compound & space group & case & functional & remark & result & observed \\
\hline
Ga3AlSbN3 & Pm & - & DFT (PBEsol) & - & mean atomic volume 16 Å³/atom & - \\
CdPdAu$_{6}$ & I4/mmm, No. 139 & - & DFT (LDA) & doubtful: it includes the strain energy of another functional's geometry & enthalpy of formation -0.1 eV/atom & - \\
rock-salt NiO & - & - & DFT (LDA) & not the ground state & mean density of states in a window of roughly ±0.4 eV centred on E$_{F}$ 0.943 states/eV per atom; maximum local spin moment 0.000 μ_B & ordered moment = 2 μB (rock salt, for Ni) \\
ordered ScAl$_{0.5}$Ga$_{0.5}$ & Fm$\bar{3}$m, No. 225 & - & hybrid DFT (HSE06) & - & B$_{0}$ 79 GPa & - \\
NiZn$_{2}$Si & I4/mmm, No. 139 & on the lattice of NiCu2Si & r²SCAN+rVV10 & - & mean density of states in a window of roughly ±0.2 eV centred on E$_{F}$ 0.335 states/eV per atom; average Fermi velocity 6.718 10⁵ m/s; maximum local spin moment 0.000 μ_B & - \\
HgCd3S3Se & R3m & - & hybrid DFT (HSE06) & without LO-TO splitting & top zone-centre optical mode 292 cm⁻¹ & - \\
BaY$_{2}$O$_{2}$ & I4/mmm, No. 139 & - & BLYP & without LO-TO splitting & top zone-centre optical mode 463 cm⁻¹ & - \\
Cu3Se2 & R32 & - & DFT (PBEsol) & - & basal-plane resistivity scaling figure of merit (ρ$_{0λ}$) 19.31 10⁻¹⁶ Ω m²; c-axis resistivity–mean free path product 9.297 10⁻¹⁶ Ω m²; VRH Poisson's ratio 0.377; polycrystalline longitudinal sound velocity 4.027 km/s; transverse wave speed c$_{T}$ in a polycrystalline solid 1.791 km/s; θ$_{D}$ from elastic constants 237.9 K & - \\
NbVW$_{2}$ & P4/mmm, No. 123 & - & SevenNet-l3i5 (machine-learned potential) & - & enthalpy of formation -0.1 eV/atom & - \\
PdNb$_{2}$S$_{6}$ & C2/m, No. 12 & - & HISS & doubtful & calculated band-gap energy 0.4 eV & - \\
ordered MgSb$_{1.25}$As$_{0.75}$ & P1, No. 1 & - & DFT (r2SCAN) & - & average high-frequency dielectric constant 8.924; n$_{∞}$ (orientational average) 2.987 & - \\
AlBr$_{2}$I & P$\bar{1}$, No. 2 & at 6 GPa & DFT (LDA) & without LO-TO splitting & top zone-centre optical mode 440 cm⁻¹ & - \\
BaSe$_{3}$ & Pc, No. 7 & - & DFT (r2SCAN) & doubtful: it relaxed to a cell whose proportions differ from the given one's by over 8% & mean atomic volume 33 Å³/atom & BaSe3 (P-421m): volume = 28.15 Å³/atom (diffraction) \\
Ba$_{2}$AgO$_{2}$F & R$\bar{3}$m, No. 166 & - & DFT (PBEsol) & doubtful & m$_{e}$* 0.93 m_0 & - \\
Sr$_{2}$NiCu & R3m, No. 160 & - & optB88-vdW & - & mean atomic volume 29 Å³/atom & - \\
TaW$_{3}$Mo$_{2}$ & Cmm2, No. 35 & - & DFT (r2SCAN) & - & electron-phonon coupling strength λ 0.260; electron mean free path (EMFP) at 300 K 16.86 nm & - \\
Ag$_{2}$HgSiTe$_{4}$ & I$\bar{4}$2m, No. 121 & - & PET-OMAD-S (machine-learned potential) & - & mean atomic volume 31 Å³/atom & - \\
SrMgScPt$_{2}$ & F222, No. 22 & - & DFT (r2SCAN) & - & a-axis lattice constant 6.146 angstrom; lattice parameter b 6.147 angstrom; lattice parameter c 11.85 angstrom; mass density 8.121 g/cm^3; nearest-neighbor distance averaged over all atoms 2.832 angstrom; mean separation ⟨d⟩ between scandium and its 4 closest neighbors 2.706 angstrom & - \\
Au$_{2}$ZnSnSe$_{3}$S & Cm, No. 8 & - & hybrid DFT (HSE06) & - & calculated band-gap energy 0.5 eV & - \\
CaNbNO$_{2}$ & P4mm, No. 99 & - & DFT (r2SCAN) & doubtful & m$_{e}$* 0.68 m_0 & - \\
cubic perovskite BaZrO$_{3}$ & - & - & SevenNet-0 (machine-learned potential) & - & highest Γ-point phonon frequency of the simulation cell 778.5 cm⁻¹ & - \\
Pt$_{10}$GaSn & P$\bar{1}$, No. 2 & - & optB88-vdW & - & calculated band-gap energy 0.0 eV & - \\
Y$_{3}$Ru$_{2}$In & P4/mmm, No. 123 & -2% biaxial strain in the (110) plane & DFT (PBEsol) & without LO-TO splitting & top zone-centre optical mode 224 cm⁻¹ & - \\
TiRh$_{3}$ & Pm$\bar{3}$m, No. 221 & - & vdW-DF3-opt2 & - & mean density of states in a window of roughly ±0.2 eV centred on E$_{F}$ 0.940 states/eV per atom; average Fermi velocity 4.025 10⁵ m/s & - \\